First-principles data

PBE gives ZnBeSeTe (P3m1) a lowest Γ-point phonon frequency excluding acoustic modes (imaginary reported as negative) of 60.61 1/cm.
PBEsol gives GeO2 (I4_1/amd) a lowest Γ-point phonon frequency excluding acoustic modes (imaginary reported as negative) of 191.8 1/cm, an orientationally averaged electronic relative permittivity εr,∞ of 4.037, a directionally averaged long-wavelength refractive index of 2.009 and a birefringence (ne − no) of 0.014. When GeO2 (P42/mnm) is measured, the electronic permittivity is 4.4 (along c). When GeO2 (amorphous) is measured, the refractive index is 1.607 (at 589 nm). When GeO2 (hexagonal, P3121) is measured, the size of the birefringence is 0.04.
MACE-MPA-0 (machine-learned potential) predicts that MoTi2N3 (P-3m1) has a lowest Γ-point phonon frequency excluding acoustic modes (imaginary reported as negative) of 104.2 1/cm.
PBEsol predicts that a 2D slab of Al2ZnS4 has a lowest Γ-point phonon frequency excluding acoustic modes (imaginary reported as negative) of 43.55 1/cm.
PBEsol predicts that cubic ZrSrO3 (at 6 GPa) has a lowest Γ-point phonon frequency excluding acoustic modes (imaginary reported as negative) of -76.69 1/cm.
Stillinger-Weber (force field) gives ordered ZnSe0.5S0.5 (P-4m2) (+2% biaxial strain in the (001) plane, other dimensions held) a lowest Γ-point phonon frequency excluding acoustic modes (imaginary reported as negative) of 138.0 1/cm.
MACE-MPA-0 (machine-learned potential) predicts that GeSi11 (Pmm2) (+3% uniaxial strain along [010]) has a lowest Γ-point phonon frequency excluding acoustic modes (imaginary reported as negative) of 91.91 1/cm.
SevenNet-l3i5 (machine-learned potential) gives Pd4GeHf (P-6m2) a lowest Γ-point phonon frequency excluding acoustic modes (imaginary reported as negative) of -37.57 1/cm.
PBE gives TiSiO4 (F-43m) (-1.5% biaxial strain in the (001) plane) a lowest Γ-point phonon frequency excluding acoustic modes (imaginary reported as negative) of -57.89 1/cm, an orientationally averaged electronic relative permittivity εr,∞ of 2.597, a directionally averaged long-wavelength refractive index of 1.611 and a birefringence (ne − no) of 0.023.
PBEsol gives Th2BiO2I (P4mm) a lowest Γ-point phonon frequency excluding acoustic modes (imaginary reported as negative) of 74.00 1/cm.
PET-OMAD-S (machine-learned potential) gives In3AsSb2 (Imm2) (+2.25% biaxial strain in the (001) plane, other dimensions held) a lowest Γ-point phonon frequency excluding acoustic modes (imaginary reported as negative) of 44.87 1/cm.
MACE-MPA-0 (machine-learned potential) gives VBiCs4Cl12 (R-3m) a lowest Γ-point phonon frequency excluding acoustic modes (imaginary reported as negative) of 17.18 1/cm.
Buckingham (force field) gives anatase (TiO2) (-3% biaxial strain in the (100) plane, other dimensions held) a lowest Γ-point phonon frequency excluding acoustic modes (imaginary reported as negative) of 220.7 1/cm.
MACE-MPA-0 (machine-learned potential) gives Cr2Cl5 (C2/c) a lowest Γ-point phonon frequency excluding acoustic modes (imaginary reported as negative) of -36.04 1/cm.
PBEsol gives ScInN2 (R-3m) (+2.4% biaxial strain in the (0001) plane) a lowest Γ-point phonon frequency excluding acoustic modes (imaginary reported as negative) of 124.7 1/cm.
PBE+D3(BJ) predicts that CdCl2-type NiCl2 (R-3m) (-1.5% biaxial strain in the (0001) plane) has a lowest Γ-point phonon frequency excluding acoustic modes (imaginary reported as negative) of 170.2 1/cm.
PET-OMAD-S+D3(BJ) (machine-learned potential) predicts that ordered W0.5Mo0.5SSe (P-6m2) (-1% biaxial strain in the (0001) plane) has a lowest Γ-point phonon frequency excluding acoustic modes (imaginary reported as negative) of 36.91 1/cm.
PET-OMat-S (machine-learned potential) predicts that Ge3Si3N8 (C2) has a lowest Γ-point phonon frequency excluding acoustic modes (imaginary reported as negative) of 180.1 1/cm.
SevenNet-0 (machine-learned potential) gives GeZrO4 (Cmmm) a lowest Γ-point phonon frequency excluding acoustic modes (imaginary reported as negative) of 134.7 1/cm.
PET-MAD-S 1.6 (machine-learned potential) gives ordered PbGe0.5Sn0.5 (P3m1) a lowest Γ-point phonon frequency excluding acoustic modes (imaginary reported as negative) of 18.77 1/cm.
PET-OMat-S (machine-learned potential) predicts that HfCrC2 (P4/mmm) (remark: not the ground state) has a lowest Γ-point phonon frequency excluding acoustic modes (imaginary reported as negative) of -179.1 1/cm.
PET-OMAD-S (machine-learned potential) predicts that CuPt-ordered In0.5Ga0.5P (R3m) (+2% biaxial strain in the (0001) plane, other dimensions held) has a lowest Γ-point phonon frequency excluding acoustic modes (imaginary reported as negative) of 62.80 1/cm.
PBEsol predicts that CSi3 (P-4m2) has a lowest Γ-point phonon frequency excluding acoustic modes (imaginary reported as negative) of 178.7 1/cm.
PET-OMAD-S (machine-learned potential) predicts that InP (+1.2% shear strain between [110] and [001]) has a lowest Γ-point phonon frequency excluding acoustic modes (imaginary reported as negative) of 294.2 1/cm.
PBEsol gives 2H-ZnSe a lowest Γ-point phonon frequency excluding acoustic modes (imaginary reported as negative) of 53.26 1/cm.
PBEsol predicts that CuInCs2O2 (C2/m) has a lowest Γ-point phonon frequency excluding acoustic modes (imaginary reported as negative) of -124.0 1/cm.
MACE-MPA-0 (machine-learned potential) predicts that Sn2LaKO6 (P4/mmm) has a lowest Γ-point phonon frequency excluding acoustic modes (imaginary reported as negative) of 48.64 1/cm.
MACE-MPA-0 (machine-learned potential) gives Al2Ta3Sc3N2 (Amm2) a lowest Γ-point phonon frequency excluding acoustic modes (imaginary reported as negative) of 65.12 1/cm.
PET-MAD-S 1.6 (machine-learned potential) predicts that AgLi2 (P6/mmm) has a lowest Γ-point phonon frequency excluding acoustic modes (imaginary reported as negative) of -123.7 1/cm.
PBE gives ScNbO4 (P-4m2) (at 16 GPa) a lowest Γ-point phonon frequency excluding acoustic modes (imaginary reported as negative) of -120.9 1/cm.
MACE-MPA-0+D3(BJ) (machine-learned potential) predicts that ordered Ga0.5Al0.5Sb (Cm) has a lowest Γ-point phonon frequency excluding acoustic modes (imaginary reported as negative) of 41.20 1/cm.
rev-vdW-DF2 predicts that MoSnS2Se2 (P-6m2) (+1% biaxial strain in the (0001) plane) has a lowest Γ-point phonon frequency excluding acoustic modes (imaginary reported as negative) of -42.51 1/cm.